When HoBi (Fm-3m) (+4.5% shear strain between [110] and [001]) is calculated with DFT-PBE, the density of states within about 0.2 eV of the Fermi level is 8.910 states/eV per atom, the mean Fermi velocity is 0.338 10⁵ m/s, the spin polarisation near the Fermi level is -96.06 % and the largest spin moment on one atom is 3.627 μB. Experiment gives HoBi (Fm-3m) an ordered moment of 10.3 μB (for Ho, give or take 0.6, at a low temperature, by neutron diffraction, on a single crystal).
When a 2D slab of HfVS2Se2 is calculated with DFT-PBEsol, the density of states within about 0.2 eV of the Fermi level is 0.449 states/eV per atom, the spin polarisation near the Fermi level is 74.51 % and the largest spin moment on one atom is 1.084 μB.
We ran DFT-PBE on GeC (Cm) (remark: doubtful) and found that its density of states within about 0.2 eV of the Fermi level is 0.064 states/eV per atom.
We ran rSCAN on a 2D slab of ordered Hf0.5Zr0.5SnSe4 and found that its density of states within about 0.2 eV of the Fermi level is 0.140 states/eV per atom.
When the lanthanum silver antimonide LaAgSb2 (P4/nmm) is calculated with SCAN (remark: doubtful), the density of states within about 0.2 eV of the Fermi level is 0.215 states/eV per atom.
We ran DFT-PBEsol on a 2D slab of tantalum sulfide TaS2 (+2% in-plane biaxial strain) and found that its density of states within about 0.2 eV of the Fermi level is 0.766 states/eV per atom, its energy relative to the unstrained cell is 12.12 meV/atom and its mean in-plane stress, positive in tension is 3.035 N/m.
When AgAl intermetallic (R-3m) is calculated with PW91, the density of states within about 0.2 eV of the Fermi level is 0.347 states/eV per atom.
When the lanthanum ruthenium silicide LaRu3Si2 (P6/mmm) (at 4 GPa) is calculated with DFT-PBEsol, the density of states within about 0.2 eV of the Fermi level is 0.914 states/eV per atom.
We ran DFT-PBE on PdCd3 intermetallic (Pm-3m) and found that its density of states within about 0.2 eV of the Fermi level is 0.319 states/eV per atom, its mean Fermi velocity is 11.92 10⁵ m/s, its shear modulus (Hill average) is 23.72 GPa, its Young's modulus (Hill average) is 64.97 GPa, its elastic constant C11 is 98.41 GPa and its elastic constant C12 is 75.13 GPa.
When ordered PtPdGe0.5Si1.5 (Pm) is calculated with PW91, the density of states within about 0.2 eV of the Fermi level is 0.244 states/eV per atom.
We ran rSCAN on ordered PbSi0.5Ge1.5 (Cm) and found that its density of states within about 0.2 eV of the Fermi level is 0.069 states/eV per atom.
When the strontium zirconium molybdenum oxide Sr2ZrMoO6 (P4/mmm) is calculated with DFT-PBEsol, the density of states within about 0.2 eV of the Fermi level is 0.272 states/eV per atom.
We ran DFT-PBE on eta2-AlCu and found that its density of states within about 0.2 eV of the Fermi level is 0.213 states/eV per atom and its energy relative to the P-1 structure is 0.56 meV/atom.
When the tantalum niobium carbide Ta2NbC3 (Immm) (+5.4% [100]/[010] shear strain) is calculated with DFT-r2SCAN, the density of states within about 0.2 eV of the Fermi level is 0.305 states/eV per atom.
We ran DFT-PBEsol on CsCl-type RuSi (Pm-3m) and found that its density of states within about 0.2 eV of the Fermi level is 0.117 states/eV per atom.
When ZnPb intermetallic (Pmma) is calculated with DFT-r2SCAN, the density of states within about 0.2 eV of the Fermi level is 0.414 states/eV per atom and the mean Fermi velocity is 10.87 10⁵ m/s.
We ran DFT-r2SCAN on MoIr intermetallic (R-3m) (+4.5% biaxial strain parallel to (0001), zero out-of-plane strain) and found that its density of states within about 0.2 eV of the Fermi level is 0.841 states/eV per atom, its mean Fermi velocity is 6.004 10⁵ m/s, its energy relative to the unstrained cell is 127.5 meV/atom and its mean in-plane stress, positive in tension is 27.32 GPa.
We ran DFT-PBE on MoRe3 intermetallic (Pmm2) and found that its density of states within about 0.2 eV of the Fermi level is 1.072 states/eV per atom and its mean Fermi velocity is 3.976 10⁵ m/s.
We ran DFT-r2SCAN on AuIn intermetallic (P4/mmm) (+3% uniaxial strain parallel to [001]) and found that its density of states within about 0.2 eV of the Fermi level is 0.273 states/eV per atom, its energy relative to the unstrained cell is 5.674 meV/atom and its uniaxial stress, positive in tension is 3.089 GPa.
When the lead carbide PbC3 (P-4m2) is calculated with TPSS, the density of states within about 0.2 eV of the Fermi level is 0.341 states/eV per atom and the mean Fermi velocity is 6.992 10⁵ m/s.
We ran DFT (LDA) on Ni5Zn2Al3 intermetallic (P4/mmm) ((100) plane strained biaxially by +2%) and found that its density of states within about 0.2 eV of the Fermi level is 0.473 states/eV per atom.
When SnSrTa2O6 (P4/mmm) is calculated with DFT-PBE, the density of states within about 0.2 eV of the Fermi level is 0.400 states/eV per atom.
When WTaGe2Si2 (P4/mmm) is calculated with DFT (LDA), the density of states within about 0.2 eV of the Fermi level is 0.247 states/eV per atom.
When AuTe2I (Pmma) ((010) plane strained biaxially by +3%) is calculated with DFT-r2SCAN (remark: doubtful), the density of states within about 0.2 eV of the Fermi level is 0.143 states/eV per atom.